When tetragonal HfVTe in P4/nmm, #129 is calculated with r²SCAN, the cell volume per atom is 22.9 Å^3/atom.

When delafossite silver aluminate in R-3m, #166 is calculated with r2SCAN+rVV10, the cell volume per atom is 10.9 Å^3/atom. As measured, AgAlO2 (P63/mmc) has a volume of 11.09 Å³/atom (diffraction).

When orthorhombic LiTaO3 (lithium tantalate) in Pnma, #62 is calculated with r2SCANh, the cell volume per atom is 10.1 Å^3/atom. Measurements on LiTaO3 (R3c) find a volume of 10.57 Å³/atom (293 K, diffraction).

When monoclinic Al6As4O15 in C2/c, #15 is calculated with r²SCAN, the cell volume per atom is 12.9 Å^3/atom.

When triclinic PbAl6P6Se2S24 in P1, #1 is calculated with r2SCAN+rVV10, the cell volume per atom is 24.9 Å^3/atom.

When rhombohedral Bi2Te3 (bismuth telluride) in R-3m, #166 is calculated with HSE06+D3, the cell volume per atom is 32.4 Å^3/atom. In experiments on it, the volume is 33.87 Å³/atom (diffraction).

When tetragonal Cs2Zn2As2Cl in I4/mmm, #139 is calculated with r²SCAN, the cell volume per atom is 28.3 Å^3/atom.

When tetragonal Na2As in I4/mcm, #140 is calculated with r²SCAN, the cell volume per atom is 26.0 Å^3/atom.

When hexagonal K3W2Cl9 (potassium nonachloroditungstate(III)) in P6_3/m, #176 is calculated with r2SCAN+U+rVV10, the cell volume per atom is 26.2 Å^3/atom. Experimentally, K3W2Cl9 (P63/m) has a volume of 25.86 Å³/atom (diffraction).

We ran r2SCAN+U on orthorhombic bismuth chromite and found that its cell volume per atom is 11.7 Å^3/atom. Measurements on BiCrO3 (C2/c) find a volume of 11.79 Å³/atom (130 K, diffraction).

When monoclinic W3MoReC5 in Pm, #6 is calculated with r²SCAN, the cell volume per atom is 10.3 Å^3/atom.

When cubic Sc2TcCu in Fm-3m, #225 is calculated with r²SCAN, the cell volume per atom is 16.7 Å^3/atom.